CdS₂Te₃Zn₄ in R3m, no. 160 was studied in MACE-MPA-0+D3(BJ) (machine-learned potential), where its G_VRH equals 17.79 GPa, its Hill-averaged Young's modulus equals 47.89 GPa, its elastic constant C11 equals 80.17 GPa, its elastic constant C12 equals 39.19 GPa, its elastic constant C13 equals 32.16 GPa and its elastic constant C33 equals 100.5 GPa.

Within HSE06, AlIn3P2AsSb in P1 (+2% uniaxial strain along [010]) is found to have a computed lowest direct bandgap of 1.117 eV, a strain energy per atom of 2.098 meV atom⁻¹ and an applied uniaxial stress (σ > 0 for tension) of 1.273 GPa.

Within PET-OMat-S (machine-learned potential), Ag₃NaS₄Sr₂ in Cm, no. 8 is found to have a formation enthalpy of -1.05 eV/atom.

F₄Pd in Fdd2, no. 43 (under biaxial strain of +2.4% in the (001) plane) was studied in PBEsol, where its strain energy per atom equals 4.040 meV atom⁻¹ and its average of the two in-plane principal stresses (tension taken as positive) equals 2.193 GPa.

tetragonal BaO₂ in I4/mmm, no. 139 ([001], [110] shear strain component = +3.6%) was studied in r²SCAN, where its strain energy per atom equals 2.091 meV atom⁻¹ and its shearing stress (τ) equals 1.120 GPa.

Within r²SCAN, In2Ga3P4As in R3m is found to have a computed bandgap energy of 0.67 eV.

Within r²SCAN, BeLi₂S₄Sn in I4̄, no. 82 is found to have a formation enthalpy of -1.12 eV/atom.

Within PBEsol, Mg3ZnGe2O8 in R-3m is found to have a mean atomic volume of 10.2 A^3/atom.

AsCoO₄ in C2/m, no. 12 was studied in HSE06+D3(BJ), where its computed bandgap energy equals 4.29 eV.

WNi2 in Cmcm was studied in r²SCAN, where its D(E) averaged from about 0.2 eV below to about 0.2 eV above E_F equals 0.414 states/eV per atom, its directionally averaged bare plasma frequency equals 3.346 eV and its mean ρ_0 × λ over crystal directions equals 16.82 10⁻¹⁶ Ω m².

Within SevenNet-l3i5 (machine-learned potential), Hf4CB3 in Pm-3m is found to have a mean atomic volume of 13.7 A^3/atom.

Measurements on CuGaSeTe (I-42d) find a band gap of 1.5 eV (film, optical transmittance and reflectance). CuGaSeTe in Cc, no. 9 was studied in HSE06, where its computed lowest direct bandgap equals 1.313 eV and its hole eff. mass (directional harmonic avg.) equals 0.241 m0.

Within LDA, CuCd2As2O8 in P-1 is found to have a magnetic moment of 0.00 Bohr magnetons per atom.

Experiment gives ScAlO3 (Pnma) a transverse speed of sound of 4.86 km/s (polycrystal, bulk density 4.15 g/cm3). Experiment gives ScAlO3 (perovskite, Pnma) a shear modulus of 140 GPa (isotropic aggregate value) and a longitudinal speed of sound of 10.08 km/s (isotropic aggregate value). ScAlO3 in P21/m was studied in rigid-ion Morse (force field), where its G_VRH equals 71.01 GPa, its Hill-averaged Young's modulus equals 186.2 GPa, its Voigt-Reuss-Hill Poisson ratio ν_VRH equals 0.311, its polycrystalline longitudinal sound velocity equals 8.698 km s⁻¹, its aggregate shear-wave velocity V_S equals 4.551 km s⁻¹ and its Debye temperature from elastic constants equals 669.2 K.

CsRbLi2Zn2S4 in C2 was studied in PET-OMat-S (machine-learned potential), where its Debye temperature from elastic constants equals 203.5 K.

Within PBEsol, Ca2Os2Ge2C in C2/m (on the lattice of Ca2Fe2Ge2C) (remark: without LO-TO splitting) is found to have a highest-frequency Γ mode without LO–TO splitting of 1026 1/cm.